TiV2Si6 (space group C222), (001) surface, 19.1 Å film; r²SCAN; density of states within about 0.2 eV of the Fermi level: 0.485 states/eV per atom
Mg3Sc4Cu (space group P4/mmm), (110) surface, 11.5 Å film; r²SCAN; density of states within about 0.2 eV of the Fermi level: 1.163 states/eV per atom
(101)-oriented Zr2TiGa2 surface (space group P4/mbm), d_slab = 8.3 Å; r²SCAN; density of states within about 0.2 eV of the Fermi level: 0.653 states/eV per atom; spin polarisation near the Fermi level: 4.24 %; largest spin moment on one atom: 1.375 μB
CoNi (space group P-6m2), (11-20) surface, 3.7 Å film; LDA; density of states within about 0.2 eV of the Fermi level: 1.824 states/eV per atom; spin polarisation near the Fermi level: -79.50 %; largest spin moment on one atom: 1.859 μB
Ti4AlSiC2 (space group P-6m2), (11-20) surface, 7.6 Å film; HSE; density of states within about 0.2 eV of the Fermi level: 0.364 states/eV per atom
Ti4W (space group P21/m); r²SCAN+SOC; density of states within about 0.2 eV of the Fermi level: 1.234 states/eV per atom
PtNi2, (001) film, about 11 Å thick, with Co for the outermost Ni; GGA-PBEsol; density of states within about 0.2 eV of the Fermi level: 1.424 states/eV per atom; spin polarisation near the Fermi level: -64.32 %; largest spin moment on one atom: 2.044 μB
(100)-oriented CaAu2Al surface (space group Pnma), d_slab = 3.7 Å; GGA-PBEsol (remark: doubtful); density of states within about 0.2 eV of the Fermi level: 0.605 states/eV per atom
Zr2Ti3Ge4 (space group P21/c), (010) surface, 3.4 Å film; LDA; density of states within about 0.2 eV of the Fermi level: 1.267 states/eV per atom
Ru2RhCoAl4 (space group R3m); r²SCAN+SOC; density of states within about 0.2 eV of the Fermi level: 0.358 states/eV per atom
(100)-oriented HfZrSn surface (space group P4/nmm), d_slab = 6.1 Å; N12; density of states within about 0.2 eV of the Fermi level: 1.630 states/eV per atom
(110)-oriented Sc5PtIn4 surface (space group P4/mmm), d_slab = 9.2 Å; GGA-PBEsol; density of states within about 0.2 eV of the Fermi level: 0.792 states/eV per atom
(110)-oriented Hf2Nb3TiC6 surface (space group C2/m), d_slab = 9.0 Å; rev-vdW-DF2; density of states within about 0.2 eV of the Fermi level: 0.279 states/eV per atom
NiFe (space group I41/amd); rev-vdW-DF2; density of states within about 0.2 eV of the Fermi level: 1.089 states/eV per atom; mean Fermi velocity: 2.490 10⁵ m/s; spin polarisation near the Fermi level: -70.69 %; largest spin moment on one atom: 2.601 μB [lab value: NiFe (alloy, Fm-3m): ordered moment = 2.6 μB (for Fe, neutron diffuse scattering)]
ScZrPtPd, (110)-oriented slab, t ≈ 9 Å, outermost Pd atoms replaced with Ag; rVV10; density of states within about 0.2 eV of the Fermi level: 0.957 states/eV per atom
(010)-oriented Mg4La2PtPd surface (space group Amm2), d_slab = 8.5 Å; r²SCAN+D3(BJ)+SOC; density of states within about 0.2 eV of the Fermi level: 0.715 states/eV per atom